Calculated properties

V$_{2}$CuO$_{5}$ (P$\bar{1}$); r2SCAN+U; maximum on-site magnetic moment: 0.71 μ_B; saturation magnetization: 0.13 T; ferromagnetic stabilization energy relative to the lowest competing magnetic order: 2 meV per magnetic atom
nickel tantalate (NiTa$_{2}$O$_{6}$) (P321); r2SCAN+U (remark: the magnetic order is undecided); maximum on-site magnetic moment: 1.69 μ_B; saturation magnetization: 0.08 T; ferromagnetic stabilization energy relative to the lowest competing magnetic order: -1 meV per magnetic atom [experiment: NiTa2O6 (P42/mnm): ordered moment = 1.93 μB (for Ni, at 2 K, by neutron diffraction, on a powder)]
V4CoNi3Cu4 (P4mm); DFT-r2SCAN; maximum on-site magnetic moment: 1.07 μ_B; saturation magnetization: 0.00 T; magnitude of the spin polarisation P at the Fermi energy: 0.00 %; ferromagnetic stabilization energy relative to the lowest competing magnetic order: -36 meV per magnetic atom
Ir$_{3}$BaO$_{6}$ (Cmcm); DFT-r2SCAN (remark: the magnetic order is undecided); maximum on-site magnetic moment: 0.16 μ_B; saturation magnetization: 0.00 T; magnitude of the spin polarisation P at the Fermi energy: 0.00 %; ferromagnetic stabilization energy relative to the lowest competing magnetic order: 0.0 meV per magnetic atom
FeSiB (C2/m); DFT-r2SCAN; maximum on-site magnetic moment: 1.08 μ_B; saturation magnetization: 0.00 T; magnitude of the spin polarisation P at the Fermi energy: 0.00 %; ferromagnetic stabilization energy relative to the lowest competing magnetic order: -43 meV per magnetic atom
Sc$_{4}$FeNiLi$_{4}$O$_{10}$ (C2/c); r2SCAN+U (remark: the magnetic order is undecided); maximum on-site magnetic moment: 3.43 μ_B; saturation magnetization: 0.00 T; ferromagnetic stabilization energy relative to the lowest competing magnetic order: -33 meV per magnetic atom
Al$_{15}$AuCu$_{8}$Ag$_{8}$S$_{32}$ (P$\bar{4}$); r2SCANh; maximum on-site magnetic moment: 0.25 μ_B; saturation magnetization: 0.02 T
AlCo$_{5}$B$_{4}$ (Pmmm); DFT-r2SCAN (remark: the magnetic order is undecided); maximum on-site magnetic moment: 1.74 μ_B; saturation magnetization: 0.00 T; magnitude of the spin polarisation P at the Fermi energy: 0.00 %; ferromagnetic stabilization energy relative to the lowest competing magnetic order: -1 meV per magnetic atom
V$_{6}$Sc$_{2}$O$_{9}$ (C2/m); DFT-HSE06; maximum on-site magnetic moment: 2.13 μ_B; saturation magnetization: 0.00 T; ferromagnetic stabilization energy relative to the lowest competing magnetic order: -277 meV per magnetic atom
OsFeSc$_{4}$CsTe$_{2}$ (P4/mmm); DFT-r2SCAN (remark: the magnetic order is undecided); maximum on-site magnetic moment: 1.93 μ_B; saturation magnetization: 0.02 T; magnitude of the spin polarisation P at the Fermi energy: 21 %; ferromagnetic stabilization energy relative to the lowest competing magnetic order: 3 meV per magnetic atom
Co$_{2}$Y$_{2}$CaSi$_{3}$O$_{12}$ (I4$_{1}$/acd); r2SCANh; maximum on-site magnetic moment: 2.62 μ_B; saturation magnetization: 0.00 T; ferromagnetic stabilization energy relative to the lowest competing magnetic order: -1 meV per magnetic atom
Sc$_{2}$Si (I4/mcm); DFT-r2SCAN (remark: the magnetic order is undecided); maximum on-site magnetic moment: 0.45 μ_B; saturation magnetization: 0.35 T; magnitude of the spin polarisation P at the Fermi energy: 4 %; ferromagnetic stabilization energy relative to the lowest competing magnetic order: 10 meV per magnetic atom
Pt$_{3}$Co$_{2}$O$_{8}$ (R$\bar{3}$m); r2SCAN+U; maximum on-site magnetic moment: 2.44 μ_B; saturation magnetization: 0.00 T; ferromagnetic stabilization energy relative to the lowest competing magnetic order: -10 meV per magnetic atom
CrScCoO$_{4}$ (P4$_{1}$22); DFT-r2SCAN; maximum on-site magnetic moment: 2.43 μ_B; saturation magnetization: 0.00 T; ferromagnetic stabilization energy relative to the lowest competing magnetic order: -68 meV per magnetic atom
LiMn2FeO6 (C2/m); r2SCAN+U (remark: the magnetic order is undecided); maximum on-site magnetic moment: 3.94 μ_B; saturation magnetization: 0.11 T; ferromagnetic stabilization energy relative to the lowest competing magnetic order: -41.8 meV per magnetic atom
K$_{5}$As$_{4}$ (P$\bar{1}$); r2SCAN+rVV10 (remark: the magnetic order is undecided); maximum on-site magnetic moment: 0.04 μ_B; saturation magnetization: 0.01 T; magnitude of the spin polarisation P at the Fermi energy: 7 %